Simulation summary

According to PBE+SOC, B2 RuTi (110) in Pm-3m (t_film = 8.7 Å) has a density of states within about 0.2 eV of the Fermi energy of 0.736 states/eV per atom.
At the r²SCAN level, orthorhombic Cs2S3 (dicesium trisulfide) in Cmc21 shows an a-axis length of 7.719 Å, a unit-cell parameter b of 11.16 Å, a c-axis lattice parameter of 8.162 Å, a density ρ of 3.421 g/cm³, an average nearest-neighbor distance ⟨d_NN⟩ of 2.630 Å and a minimum nearest-neighbour distance of 2.081 Å. Experimentally, Cs2S3 (Cmc21) has a = 7.712, b = 10.939, c = 8.111 Å (diffraction, on the paper's own axes) and a density of 3.47 g/cm³.
At the revPBE level, BaSr3 in Fm-3m shows a bulk modulus B of 19 GPa.
At the PBE+D3(BJ) level, a sheet of Mo2ReS3Se3 in Cm (1 layer) (remark: doubtful: the cells may differ in a second way, such as a distortion that only some of them made, so their differences needn't come from the stated change) shows a density of states within about 0.2 eV of the Fermi energy of 0.490 states/eV per atom.
According to r²SCAN, vanadium substituting for W in tetragonal WMoO6 in P4cc (substituted fraction x = 1/4) has a maximum spin magnetic moment on a single atom of 0.169 Bohr magnetons.
At the PET-OMat-S (machine-learned potential) level, orthorhombic PtNiGeSi in Pmc21 shows a bulk modulus B of 149 GPa.
At the GGA-PBE level, monoclinic Ga2AlInO6 in Cm shows an average nearest-neighbor distance around Al (CN = 4) of 1.812 Å and an average nearest-neighbor distance around In (CN = 4) of 2.154 Å.
According to GGA-PBE, monoclinic ZnZrO3 (zinc zirconate) in C2/m has a calculated band-gap energy of 3.28 eV.
At the GGA-PBE level, beta-silicon nitride (0001) (t_film = 7.3 Å) shows a specific surface energy of 2.68 J/m². Experimentally, Si3N4 (phase not stated) has a mean surface energy of 1.8 J/m² (clean powder surface).
According to GGA-PBE, the (100) surface of ZrCuSi2 in P4/nmm (7.4 Å film) (remark: doubtful: it includes the strain energy of another functional's geometry) has a specific surface energy of 1.89 J/m².
At the r²SCAN level, Al3PAs2 in I-4m2 shows a calculated band-gap energy of 1.80 eV.
According to GGA-PBEsol, orthorhombic Mg3ZnSeS3 in Amm2 (remark: doubtful) has a relative permittivity ε_r (electronic contribution, averaged over directions) of 6.755.
According to GGA-PBEsol, tetragonal Cs2NiO2 in I4/mmm has a maximum spin magnetic moment on a single atom of 1.181 Bohr magnetons.
According to LDA, the (110) surface of IrInBi in F-43m (4.6 Å film) has an average nearest-neighbor distance ⟨d_NN⟩ of 2.651 Å, a separation of the film's two opposite outermost atomic planes of 2.625 Å and a minimum nearest-neighbour distance of 2.614 Å.
According to GGA-PBE, a (100) film of Au3In (about 7 Å thick, with Co for the outermost Au) has a magnetization M of 0.83 Bohr magnetons per atom.
At the GGA-PBE level, monoclinic CdTaVO6 in Cm shows a calculated direct gap E_g,dir of 2.152 eV.